Computed values

- Zr₂WS₆ in #12: r2SCAN+rVV10 (remark: doubtful: the cells may be in different spin or electronic states, so their differences needn't come from the stated change; without LO-TO splitting) highest-frequency Γ mode without LO–TO splitting 357 cm-1
- GaAl2P3 in Imm2, -1% uniaxial strain along [100]: HSE06 calculated VBM–CBM gap 2.22 eV
- In2SbSe in P4/mmm: PBEsol heat of formation -0.26 eV per atom
- ZrW₃O₈ in #1: r2SCAN density of states N(E) averaged over approximately EF ± 0.4 eV 0.348 states/eV per atom
- Tl2SCl6 in Fm-3m: vdW-DF-C09 (remark: without LO-TO splitting) highest-frequency Γ mode without LO–TO splitting 361 cm-1
- Cs₂Rb₂BeAsP in #160, (0001) biaxial strain, ε∥ = +2.25%, ε⊥ = 0: PBEsol (remark: without LO-TO splitting) highest-frequency Γ mode without LO–TO splitting 802 cm-1
- Au3SF2 in Immm, +1.6% uniaxial strain along [100]: rVV10 lowest q = 0 optical phonon frequency ν_opt (minus sign if imaginary) -105.7 cm-1
- CuPt-ordered Ga2PAs in R3m, -0.5% biaxial strain in the (0001) plane: PBEsol calculated VBM–CBM gap 0.99 eV; vs experimental value: unstrained Ga2PAs (alloy, F-43m): band gap 2.0 eV (300 K)
- Ti4NiCu in P4/mmm: LDA density of states N(E) averaged over approximately EF ± 0.2 eV 0.651 states/eV per atom
- Nb₂VMn₃ in #123, (110)-plane biaxial strain: +2%: r2SCAN lowest q = 0 optical phonon frequency ν_opt (minus sign if imaginary) 98.99 cm-1
- 1T-Gd₂CCl₂: rVV10 lowest q = 0 optical phonon frequency ν_opt (minus sign if imaginary) 79.65 cm-1
- Ca₃Al₂As₄ in #15, (010)-plane biaxial strain: +1.2%: HSE06 calculated VBM–CBM gap 1.76 eV